Computed values

[PET-OMAD-S (machine-learned potential)] Y-Ga compound YGa3 [Pm-3m]: softest optical mode frequency at q = 0 (negative if unstable) = 86.33 cm^-1
[MACE-MPA-0 (machine-learned potential)] Ca-Ce-Cd-Pb compound Ca3Ce3CdPb [R-3m]: Voigt–Reuss–Hill shear modulus = 18.66 GPa, E_Hill = 46.40 GPa, C11 = 58.26 GPa, C12 = 19.57 GPa, C13 = 11.06 GPa, C33 = 71.10 GPa
[DFT (PBEsol)] As1 F6 Li1 [R-3], +2.25% shear deformation between [11-20] and [1-100]: softest optical mode frequency at q = 0 (negative if unstable) = 81.55 cm^-1, average high-frequency dielectric constant = 2.059, directionally averaged long-wavelength refractive index = 1.435
[PET-OMAD-S (machine-learned potential)] Ta3VW2N6 (tantalum vanadium tungsten nitride) [Pmm2]: bulk modulus = 335 GPa
[DFT (r2SCAN)] beta-Ag2Te [P21/c], +1.6% biaxial strain in the (010) plane: mean atomic volume = 23.4 Å^3/atom; vs lab value: unstrained Ag2Te (P21/c): volume = 22.56 Å³/atom (297 K, diffraction)
[B3LYP] cubic PbZrO3: theoretical energy band gap = 3.94 eV
[DFT (PBE)] Al-In compound AlIn [P4/mmm]: softest optical mode frequency at q = 0 (negative if unstable) = 100.4 cm^-1
[DFT (r2SCAN)] Si2CGe [P3m1], -3.6% uniaxial strain along [0001], other dimensions held: electronic density of states near the Fermi level (within about 0.2 eV) = 0.166 states/eV per atom, Fermi-surface average of vF = 4.396 10⁵ m/s, energy relative to the unstrained structure = 21.53 meV per atom, applied uniaxial stress (σ > 0 for tension) = -13.03 GPa
[HSEsol] Tl2MgZnH6 (thallium magnesium zinc hydride) [Fm-3m], +2.4% equibiaxial strain in (110), other strain components zero (remark: doubtful: the step to a band edge, which was taken from another method's bands, may not hold here): theoretical energy band gap = 1.50 eV
[DFT (r2SCAN)] rock-salt CsCl [Fm-3m], pressure: 6 GPa: mean atomic volume = 34.2 Å^3/atom; vs lab value: CsCl (Fm-3m) at ambient pressure: volume = 43.24 Å³/atom (diffraction)
[DFT (PBE)] BaSr2O3 (barium strontium oxide) [P-3m1], P3m1 ordering, 17% unlike pairs (remark: doubtful: it includes the strain energy of another functional's geometry): formation energy = -2.60 eV/atom
[WC] ZrTiSi2 (zirconium titanium silicide) [Pmm2], pressure: 10 GPa (remark: doubtful): Fermi-surface average of vF = 4.882 10⁵ m/s
[MACE-MPA-0 (machine-learned potential)] α-Sn: mean atomic volume = 35.8 Å^3/atom; vs lab value: volume = 34.19 Å³/atom (diffraction)
[DFT (PBE)] WMoTe4 (tungsten molybdenum telluride), free-standing 2D crystal: conduction band minimum below the vacuum level = 3.73 eV
[PET-OMAD-S (machine-learned potential)] As4 B3 In2 N1 [R3m]: softest optical mode frequency at q = 0 (negative if unstable) = -33.15 cm^-1
[DFT (r2SCAN)] ThTi2O6 [C2/c]: ε(0) = 34.0
[non-SCC DFTB (tight binding)] α-quartz SiO2 [P3221], biaxially strained by +1.5% in the (11-20) plane: mean atomic volume = 12.7 Å^3/atom; vs lab value: unstrained SiO2 (P3221): volume = 12.57 Å³/atom (diffraction)
[revPBE] La6ZnSnC2 (lanthanum zinc tin carbide) [P4/mmm]: electronic density of states near the Fermi level (within about 0.2 eV) = 0.898 states/eV per atom
[DFT (PBE)] Fe-Pt-Ni compound Fe2Pt3Ni3 [Cmmm], pressure: 5 GPa: electronic density of states near the Fermi level (within about 0.2 eV) = 0.830 states/eV per atom, spin polarization near the Fermi level = -55.21 %, largest atomic spin magnetic moment = 3.078 μB
[PET-OMat-S (machine-learned potential)] Al1 Ga2 N1 Sb2 [Imm2] (remark: without LO-TO splitting): highest-frequency Γ mode without LO–TO splitting = 727 cm^-1
[mBJ] Al1 As4 B1 Ga2 [Pm]: me* = 0.17 mₑ
[DFT (r2SCAN)] cubic perovskite TlMnF3, in the unit cell of KMnF3: magnetization M = 1.00 Bohr magnetons per atom
[DFT (PBE)] CaZn3O4 (calcium zinc oxide) [Amm2]: bulk modulus = 100 GPa
[DFT (PBE)] YSc3Al2N6 [Cm]: me* = 0.32 mₑ
[DFT (PBEsol)] Fe-Pt-Ni compound FePt2Ni9 [P4/mmm], biaxially strained by +1% in the (110) plane: mean atomic volume = 11.5 Å^3/atom
[DFT (r2SCAN)] Ge1 Si3 Ti3 Zr1 [Pm], biaxially strained by +1.2% in the (001) plane: mean atomic volume = 16.0 Å^3/atom
[rVV10] W2Mo2S5Se3 [P3m1], +3.6% biaxial strain in the (0001) plane: softest optical mode frequency at q = 0 (negative if unstable) = 15.83 cm^-1
[GLLB-SC] O4 Si1 Sn1 [P-421m]: theoretical direct gap Eg,dir = 3.938 eV
[DFT (PBEsol)] double perovskite Cs2NaInCl6, biaxially strained by -1.6% in the (001) plane: mean atomic volume = 28.2 Å^3/atom
[DFT-LDA] Co3NiAl4 [R3], -1.5% uniaxial strain along [11-20], other dimensions held: electronic density of states near the Fermi level (within about 0.2 eV) = 0.766 states/eV per atom
[hybrid DFT (HSE06)] Ge1 Mg1 N2 [R3m], pressure: 10 GPa: theoretical energy band gap = 1.74 eV; vs lab value: Ge1 Mg1 N2 (Pna21): band gap = 4.28 eV (film, optical transmittance)
[DFT (r2SCAN)] Ru-Cu-Al compound Ru3Cu4Al3 [Pm], pressure: 2.5 GPa: maximum distance from Cu to its first-shell neighbors = 3.038 Å, (V − V0)/V0 = -1.355 %